formula  symmetry  system  experiment  functional  remark  result
Cu3AlNi2  P3m1  on the lattice of Ru3AlNi2  -  r2SCAN+rVV10  -  density of states N(E) averaged over approximately EF ± 0.2 eV 0.592 states/eV per atom; spin polarisation in the vicinity of the Fermi level -33.88 %; largest local magnetic moment (spin contribution) 0.890 Bohr magnetons
Sr₂Cr₃As₂O₂  I4̄m2  under 12 GPa pressure  Sr2Cr3As2O2 (I4/mmm) at ambient pressure: ordered moment = 2.19 μB (for Cr, 4 K, neutron powder diffraction)  HISS  -  density of states N(E) averaged over approximately EF ± 0.2 eV 0.168 states/eV per atom; spin polarisation in the vicinity of the Fermi level 0.80 %; largest local magnetic moment (spin contribution) 3.728 Bohr magnetons
Hf₂Mo  I4/mmm  using the Ti₂Mo cell parameters  -  HSE06  -  density of states N(E) averaged over approximately EF ± 0.2 eV 1.008 states/eV per atom; mean carrier speed at the Fermi energy 4.264 10⁵ m/s
PbSi₃C₃Sn  Pm  (001)-plane biaxial strain: -2%  -  PBEsol  -  density of states N(E) averaged over approximately EF ± 0.2 eV 0.290 states/eV per atom; strain energy 9.889 meV per atom; avg. in-plane stress (+ = tension) -5.143 GPa
Ta₂V₃  Fmmm  under 4 GPa pressure  -  r²SCAN  -  density of states N(E) averaged over approximately EF ± 0.2 eV 1.278 states/eV per atom
Pt  I4/mmm  -  -  MS-B86bl  -  density of states N(E) averaged over approximately EF ± 0.2 eV 1.032 states/eV per atom; mean carrier speed at the Fermi energy 7.083 10⁵ m/s
Er₃InO  Pm3̄m  using the Sc₃InO cell parameters  -  HSE06  -  density of states N(E) averaged over approximately EF ± 0.2 eV 0.357 states/eV per atom; spin polarisation in the vicinity of the Fermi level 9.81 %; largest local magnetic moment (spin contribution) 2.989 Bohr magnetons
Cu₂Ga₂S₅  P3̄m1  using the Mn₂Ga₂S₅ cell parameters  -  v2-sregTM  doubtful  density of states N(E) averaged over approximately EF ± 0.2 eV 0.505 states/eV per atom
MnPd₂  Immm  -  MnPd2 (orthorhombic, Pnma): ordered moment = 4 μB (powder, for Mn, sample with 32 at% Mn, neutron diffraction)  TPSS  not the ground state  density of states N(E) averaged over approximately EF ± 0.2 eV 0.567 states/eV per atom; mean carrier speed at the Fermi energy 4.891 10⁵ m/s; spin polarisation in the vicinity of the Fermi level -18.65 %; largest local magnetic moment (spin contribution) 3.972 Bohr magnetons
Ti₃Pd₅  P4/mmm  biaxially strained by +3% in the (001) plane, cell otherwise fixed  -  HSE06  -  density of states N(E) averaged over approximately EF ± 0.2 eV 0.432 states/eV per atom; strain energy 31.12 meV per atom; avg. in-plane stress (+ = tension) 10.12 GPa
NiSiP₂  P4̄m2  -  -  HISS  -  density of states N(E) averaged over approximately EF ± 0.2 eV 0.246 states/eV per atom; mean carrier speed at the Fermi energy 7.002 10⁵ m/s
WIrTiAl  F-43m  -  -  HSE06  -  density of states N(E) averaged over approximately EF ± 0.2 eV 0.408 states/eV per atom; spin polarisation in the vicinity of the Fermi level -57.22 %; VRH shear modulus G 103.6 GPa; VRH Young's modulus 269.5 GPa; c11 332.4 GPa; c12 172.3 GPa
PbSi₄C₄Sn  P3m1  using the GeSi₄C₄Sn cell parameters  -  LDA  -  density of states N(E) averaged over approximately EF ± 0.2 eV 0.346 states/eV per atom
Ti₂VSi₃  Amm2  under 12 GPa pressure  -  HSE06  -  density of states N(E) averaged over approximately EF ± 0.2 eV 0.312 states/eV per atom
Hf₄PtPd  P4/mmm  -  -  PBEsol  -  density of states N(E) averaged over approximately EF ± 0.2 eV 0.532 states/eV per atom
NaNSe₃  R3̄c  -  -  r2SCAN+rVV10  -  density of states N(E) averaged over approximately EF ± 0.2 eV 0.706 states/eV per atom